DFT results

At the PBEsol level, ordered W₀.₈₇₅Mo₀.₁₂₅ (P4̄m2, #115) shows a volume of 15.9 Å3/atom. According to MACE-MPA-0 (machine-learned potential), Al₂GeO₆Sn (R3, #146) has a lowest zone-centre optic mode frequency (negative when imaginary) of 108.9 1/cm. At the PET-OMat-S (machine-learned potential) level, w-BN (P63mc) (-2.25% biaxial strain in the (0001) plane) shows a volume of 5.7 Å3/atom. Experimentally, unstrained BN (F-43m) has a volume of 5.91 Å³/atom (diffraction). At the PBE level, LuO₄Ta (P4̄m2, #115) shows a harmonic average of the effective mass of holes over crystal directions of 1.395 m_e. According to LDA, WCo2Al (P4/mmm) has a lowest zone-centre optic mode frequency (negative when imaginary) of 158.7 1/cm. According to PBEsol, Zr2NO (R-3m) has a formation energy of -2.30 eV per atom. According to PET-OMat-S (machine-learned potential), GeHf₂N₄ (Pm, #6) (remark: without LO-TO splitting) has an ω_max(Γ) of 859 1/cm. At the PBEsol level, an isolated sheet of GeSe (uniaxial strain of +1.5% parallel to the shortest primitive vector) shows an in-plane lateral strain of -1.111 %.